Simulation summary

Compound  Space group  Case  experiment  Functional  Remark  Result
RuIrCo4  C2/m  -  -  DFT-HSE06  doubtful: the cells may be in different spin or electronic states, so their differences needn't come from the stated change  net spin moment 1.86 μB/atom
Cd2LaRh  Cmcm, No. 63  -  -  DFT-r2SCAN  -  E_f -0.57 eV atom⁻¹
CsLaSTe  R3m, No. 160  -1.2% biaxial strain in the (0001) plane  -  DFT-HSE06  -  atomic volume 37.1 Å^3/atom
CoAu7  I4/mmm, No. 139  on the lattice of CoPd7  -  DFT (LDA)  -  mean density of states in a window of roughly ±0.2 eV centred on EF 0.760 states/eV per atom; degree of spin polarisation around EF -61.06 %; maximum local spin moment 1.235 μ_B
SrGeCl6  Fm-3m, No. 225  -  -  DFT-r2SCAN  -  atomic volume 34.7 Å^3/atom
CrCl3  Pm-3m, No. 221  on the lattice of MoCl3  unstrained CrCl3 (rhombohedral low-temperature phase, R-3): saturation moment per atom = 0.75 μB (in a saturating field, 2 K, magnetization)  WC  -  net spin moment 0.75 μB/atom
MnFe2Si3  Cmmm, No. 65  -  -  PBEsol+DMFT  -  largest screened d-shell local moment in the paramagnetic phase 1.488 μ_B; largest equal-time local magnetic moment of any d shell 2.301 μ_B
LaTaO4  Cmc2_1, No. 36  -  volume = 13.70 Å³/atom (diffraction)  DFT-r2SCAN  -  atomic volume 13.7 Å^3/atom
Ni7Li3  C2/m  -  -  DFT-PBEsol  -  mean density of states in a window of roughly ±0.2 eV centred on EF 1.064 states/eV per atom; degree of spin polarisation around EF -43.24 %; maximum local spin moment 0.485 μ_B
Sc3Cu4  I4/mmm, No. 139  -  -  SevenNet-0 (machine-learned potential)  -  atomic volume 16.5 Å^3/atom
skippenite (Bi2Se2Te)  R-3m, No. 166  -  -  rev-vdW-DF2  -  directional harmonic mean hole mass ⟨1/mh*⟩⁻¹ 0.176 m_0
PbTi3O7  P2_1/m, No. 11  -3% uniaxial strain along [100], other dimensions held  -  DFT-r2SCAN  -  average nearest-neighbor distance 1.905 Å; shortest O–neighbor distance in the first coordination shell 1.753 Å; maximum distance from O to its first-shell neighbors 2.213 Å
PbH3F  Pnma, No. 62  -  -  rev-vdW-DF2  doubtful  directional harmonic mean hole mass ⟨1/mh*⟩⁻¹ 7.589 m_0
Au2GaSb2  Cmc2_1, No. 36  -  -  DFT-PBEsol  -  D_calc 10.04 g/cc; average nearest-neighbor distance 2.654 Å; a-axis lattice constant 4.234 Å; lattice constant b 12.03 Å; lattice parameter c 9.191 Å; mean radius of the first coordination shell around the antimony site 2.954 Å
YZrGe  P4/nmm, No. 129  -  -  DFT-PBEsol  -  elastic constant C33 184.4 GPa; elastic constant C44 49.13 GPa; VRH Poisson's ratio 0.279; longitudinal acoustic velocity (polycrystalline average) 4.893 km s⁻¹; speed of sound (shear waves, polycrystal) 2.709 km s⁻¹; Debye temperature ΘD from the average sound velocity 318.9 K
RhCd3Cu4  I4/mmm, No. 139  on the lattice of RhAu3Cu4  -  MACE-MPA-0 (machine-learned potential)  -  B0 146 GPa
CuRuFeAl  F-43m  -  -  MACE-MPA-0 (machine-learned potential)  -  E_f -0.08 eV atom⁻¹
Cs2PbZn2S4  C2/m  +0.8% biaxial strain in the (001) plane  -  DFT-r2SCAN  -  atomic volume 28.2 Å^3/atom
Fe4MnRuPt4Ni2  P4mm, No. 99  -  -  DFT-HSE06  -  mean density of states in a window of roughly ±0.4 eV centred on EF 0.333 states/eV per atom; degree of spin polarisation around EF -31.18 %; maximum local spin moment 4.226 μ_B
YFeC2  P4/nmm, No. 129  -  -  rVV10  -  elastic constant C13 99.73 GPa; elastic constant C33 283.4 GPa; elastic constant C44 70.91 GPa; maximum local spin moment 1.107 μ_B; MAE (positive for easy axis) 0.025 meV/atom; MCA energy density (+ easy axis, − easy plane) 0.347 MJ/m³
Pb3SrTa2S9  P-3m1  -  -  DFT-r2SCAN  -  E_f -0.93 eV atom⁻¹
C4H9NO4Se  Pc, No. 7  +1.6% biaxial strain in the (001) plane, other dimensions held  -  PET-OMat-S+D3(BJ) (machine-learned potential)  -  energy difference ΔE with respect to the unstrained lattice 0.506 meV/atom; mean in-plane stress (negative in compression) 0.530 GPa
In4AlSb4As  I-4m2, No. 119  -  -  DFT-PBEsol  -  E_f -0.09 eV atom⁻¹
CoGe2  C2/m  +2% biaxial strain in the (001) plane  -  DFT (LDA)  -  mean density of states in a window of roughly ±0.2 eV centred on EF 0.550 states/eV per atom